First-principles data

tetragonal Cs2AuH5 (space group I4mm) was studied in r2SCANh (remark: doubtful), where its calculated largest E_g near the Fermi energy equals 2.195 eV.
Within HISS, YZnAsO (space group R-3m) is found to have a calculated E_g (direct) of 1.782 eV and a hole conductivity effective mass (directional harmonic mean) of 0.308 mₑ. When YZnAsO (P4/nmm) is measured, the band gap is 1.9 eV (optical).
a (11-20)-oriented hexagonal YbPt2B surface (space group P6222) (3.6-Å-thick slab) was studied in PBEsol, where its vacuum work function equals 3.82 eV.
trigonal SnSi3C2Ge2 (space group P3m1) was studied in r2SCAN, where its length of lattice vector a equals 3.611 angstrom and its lattice parameter c equals 12.05 angstrom.
a (001)-oriented orthorhombic trinickel phosphide surface (space group Cmcm) (13.1-Å-thick slab) was studied in HSE06 (remark: doubtful: it includes the strain energy of another functional's geometry), where its surface energy σ equals 2.01 J m⁻².
Within DD-r2SCANH, triclinic Cu2WO4 (space group P-1) is found to have a calculated largest E_g near the Fermi energy of 2.427 eV and a calculated E_gap (HOMO-LUMO) of 2.427 eV. In the lab, Cu2WO4 (P1) shows a band gap of 1.97 eV (powder, diffuse reflectance).
rhombohedral Ir4Bi3AsS4 (space group R3) was studied in PBEsol, where its heat of formation equals -0.36 eV atom⁻¹.
a (010)-oriented orthorhombic Cs2AgCuO4 surface (space group Amm2) (13.0-Å-thick slab) was studied in HSE06, where its electron affinity equals 2.18 eV.
Within PBEsol, rhenium on the germanium site (ReGe) in scheelite zirconium germanate (substituted fraction x = 1/8) is found to have a substitution energy E_sub of 3.29 eV.
Ti substituting for W (next to 6 V and 2 W) in V3W5 (space group Im-3m) (1 in 20) was studied in HSE06, where its density of states within about 0.4 eV of the Fermi energy equals 0.621 states/eV per atom.
tetragonal FeCoPdNi (space group P4mm) was studied in GAM, where its density of states within about 0.4 eV of the Fermi energy equals 1.097 states/eV per atom, its DOS spin polarization near E_F equals -74.05 % and its maximum atom-resolved spin moment equals 3.019 μ_B.
tetragonal Sc2Hf5ZrN8 (space group I4/mmm) was studied in PET-OMat-S (machine-learned potential), where its B_0 equals 240 GPa.
monoclinic Sn2SiGe4C (space group Pm) was studied in PET-OMat-S (machine-learned potential), where its atomic volume equals 22.8 Å³ per atom.
Within r2SCAN-L, tetragonal Hf2VPtN (space group P4/mmm) is found to have a density of states within about 0.4 eV of the Fermi energy of 0.721 states/eV per atom.
Within PBEsol, monoclinic NiFe2Se4 (space group C2/m) is found to have a density of states within about 0.2 eV of the Fermi energy of 0.781 states/eV per atom, a DOS spin polarization near E_F of 5.96 % and a maximum atom-resolved spin moment of 0.706 μ_B.
a (100)-oriented tetragonal Sc4AsTe3 surface (space group I4/mmm) (5.7-Å-thick slab) was studied in r2SCAN+SOC (remark: doubtful: it includes the strain energy of another functional's geometry), where its surface energy σ equals 0.36 J m⁻².
Within r2SCAN, Au substituting for Pt in CaYPt2 (space group Fm-3m) (1 in 16) is found to have a length of lattice vector a of 6.942 angstrom, an average nearest-neighbor distance at the 8-coordinate dopant site of 3.043 angstrom and an atomic volume change ΔΩ/Ω_0 of 0.521 %.
Within HSE06, indium on the titanium site (InTi) in cubic titanium trialuminide (substituted fraction x = 1/8) is found to have a density of states within about 0.4 eV of the Fermi energy of 0.423 states/eV per atom.
The (100) surface of stishovite (silica) (4.2-Å-thick slab) was studied in HSE06@PBE, where its electron affinity equals 3.54 eV. In experiments on SiO2 (amorphous), the electron affinity is 0.9 eV (300 K, approximate).
Within LC-ωPBE, tetragonal CsRbCuAuCl6 (space group I-4m2) is found to have a median energy of optical transitions of 8.139 eV.
Gold on the vanadium site (Au_V) in monoclinic calcium orthovanadate (space group C2/m) (substituted fraction x = 1/8) was studied in HSE06, where its calculated largest E_g near the Fermi energy equals 2.093 eV, its calculated E_gap (HOMO-LUMO) equals 1.803 eV, its M_tot per cell equals 2 μ_B and its maximum atom-resolved spin moment equals 0.683 μ_B. Measurements on undoped Ca3V2O8 (R3c) find a band gap of 3.55 eV (powder, UV-vis diffuse reflectance).
The (110) surface of Nb2O3 (space group C2/c) (8.8 Å film) was studied in r2SCAN+D3(BJ)-ATM, where its vacuum work function equals 4.12 eV.
Cadmium on the niobium site (CdNb) in monoclinic indium niobate (space group P2/c) (substituted fraction x = 1/4) was studied in mBEEF (remark: doubtful: it includes the strain energy of another functional's geometry), where its substitution energy E_sub equals 11.78 eV.
tetragonal CaMgCu (space group P4/nmm) was studied in BEEF-vdW, where its density of states within about 0.4 eV of the Fermi energy equals 0.590 states/eV per atom, its G_VRH equals 19.72 GPa, its E_Hill equals 50.04 GPa, its elastic constant C11 equals 55.73 GPa, its elastic constant C12 equals 27.03 GPa and its elastic constant C13 equals 25.85 GPa.
Within PBEsol, lead on the indium site (PbIn) in tetragonal NbIn (space group I4/mmm) (substituted fraction x = 1/12) is found to have a substitution energy E_sub of 0.37 eV.
MgPt2Al (space group P4/mmm) was studied in PBEsol, where its elastic constant C13 equals 129.4 GPa, its elastic constant C33 equals 218.4 GPa, its elastic constant C44 equals 81.41 GPa, its Poisson's ratio ν_H in the Hill approximation equals 0.312, its aggregate compressional wave velocity V_P equals 4.496 km/s and its polycrystalline shear wave velocity equals 2.351 km/s.
Within HSE06, a (110)-oriented tetragonal Ta3Mo2 surface (space group I4/mmm) (4.5-Å-thick slab) (remark: doubtful: it includes the strain energy of another functional's geometry) is found to have a surface energy σ of 2.89 J m⁻².
A (110) film of YScIrZn (about 10 Å thick) was studied in optB88-vdW, where its vacuum work function equals 2.79 eV.
trigonal Mg3Y3AgCuZn (space group P3) was studied in LDA, where its density of states within about 0.4 eV of the Fermi energy equals 0.841 states/eV per atom.
a (110)-oriented tetragonal W8Mo surface (space group I4/mmm) (20.0-Å-thick slab) was studied in r2SCAN, where its density of states within about 0.2 eV of the Fermi energy equals 0.537 states/eV per atom.
The (001) surface of Pd2Ag5 (space group C2/c) (7.3 Å film) was studied in PBEsol (remark: doubtful), where its density of states within about 0.2 eV of the Fermi energy equals 0.300 states/eV per atom.
Tellurium on the sulfur site (TeS) (site 4 of 6) in a sheet of Sb3AsS6 (substituted fraction x = 1/18) was studied in r2SCAN (remark: doubtful: it relaxed to a cell whose proportions differ from the given one's by over 8%), where its E_vac − E_VBM equals 5.83 eV.